Computed values

ScZrIr<sub>2</sub> (space group P4/mmm) by r2SCAN+rVV10 -> cell volume per atom 17.1 Å^3/atom
RhAs<sub>2</sub> (space group P2<sub>1</sub>/c) by PET-OMAD-S (machine-learned potential) -> cell volume per atom 17.2 Å^3/atom
anticotunnite Li<sub>2</sub>O, -1% strain applied along the [010] axis by r2SCAN+D4 -> cell volume per atom 7.4 Å^3/atom; vs experiment: unstrained Li2O (Fm-3m): volume = 8.26 Å³/atom (diffraction)
Hg<sub>4</sub>S<sub>3</sub>Se (space group P3m1) by r²SCAN -> cell volume per atom 26.9 Å^3/atom
NaRbTeSe (space group P3m1) by N12-SX -> cell volume per atom 38.0 Å^3/atom
ZrPd<sub>3</sub>B (space group Pm-3m) by r²SCAN -> cell volume per atom 15.0 Å^3/atom
Sc2CF2 (space group P-3m1) by LDA -> cell volume per atom 11.6 Å^3/atom
CuAu<sub>2</sub>In (space group P4/mmm) by vdW-DF-C09 -> cell volume per atom 16.9 Å^3/atom
Na3HF2 (space group Immm), -1.6% uniaxial strain along [001] by LDA -> cell volume per atom 11.8 Å^3/atom
HfZrMo<sub>2</sub>Ge<sub>2</sub> (space group I4mm) by LDA -> cell volume per atom 16.8 Å^3/atom
HfTiO<sub>4</sub> (space group I4<sub>1</sub>md), +2.4% strain applied along the [001] axis by GGA-PBEsol -> cell volume per atom 11.5 Å^3/atom
Na<sub>2</sub>Ti<sub>2</sub>O<sub>5</sub> (space group C2/m) by r²SCAN -> cell volume per atom 13.5 Å^3/atom
wurtzite HgS (space group P63mc) by PET-OMAD-S+D3(BJ) (machine-learned potential) -> cell volume per atom 24.6 Å^3/atom; vs experiment: HgS (F-43m): volume = 25.05 Å³/atom (diffraction)
CdSn3S4 (space group P4/mmm) by GGA-PBEsol -> cell volume per atom 22.7 Å^3/atom
SrCaPd<sub>2</sub>Zn (space group Imm2) by PET-OMat-S (machine-learned potential) -> cell volume per atom 23.3 Å^3/atom
NiSe (space group Fm-3m) by LDA -> cell volume per atom 14.3 Å^3/atom; vs experiment: NiSe (P63/mmc): volume = 15.55 Å³/atom (diffraction)
Sc<sub>2</sub>PBi (space group P6<sub>3</sub>/mmc), +1.5% biaxial strain parallel to (11-20) by PET-OMAD-S (machine-learned potential) -> cell volume per atom 22.0 Å^3/atom
GaSb2BAs4 (space group P3m1) by HSE -> cell volume per atom 25.4 Å^3/atom
Al<sub>2</sub>BP<sub>3</sub> (space group Imm2) by optB88-vdW -> cell volume per atom 17.5 Å^3/atom
SrBi<sub>2</sub>O<sub>4</sub> (space group C2/m) by r2SCAN+rVV10 -> cell volume per atom 17.8 Å^3/atom
YZr<sub>2</sub>N<sub>3</sub> (space group I4/mmm), -1% biaxial strain parallel to (001) by r²SCAN -> cell volume per atom 12.6 Å^3/atom
In<sub>4</sub>AsP<sub>3</sub> (space group Pm-3m) by r²SCAN -> cell volume per atom 21.3 Å^3/atom
AlRu (space group P4/mmm) by HSE -> cell volume per atom 13.1 Å^3/atom; vs experiment: AlRu (Pm-3m): volume = 13.39 Å³/atom (diffraction)
Ti<sub>2</sub>In (space group Cmcm) by HSE -> cell volume per atom 18.3 Å^3/atom
Cs3Au2I (space group Immm) by HSE -> cell volume per atom 54.9 Å^3/atom
SbAsN<sub>6</sub> (space group R3) by HSE -> cell volume per atom 11.6 Å^3/atom
PtBiTe (space group Pmn21) by GGA-PBEsol -> cell volume per atom 25.8 Å^3/atom
CoRh3S8 (space group R-3m) by r2SCAN+rVV10 -> cell volume per atom 17.5 Å^3/atom
Au<sub>2</sub>AgCu (space group P4/mmm) by HSE12s -> cell volume per atom 16.3 Å^3/atom
ZrNiSi<sub>2</sub> (space group P4/nmm) by GGA-PBEsol -> cell volume per atom 14.9 Å^3/atom
MgZr<sub>2</sub>Rh (space group P4mm), under 4.5 GPa pressure by MS0 -> cell volume per atom 18.7 Å^3/atom
zinc-blende CdS (space group F-43m) by r²SCAN -> cell volume per atom 25.4 Å^3/atom; vs experiment: volume = 24.81 Å³/atom (diffraction)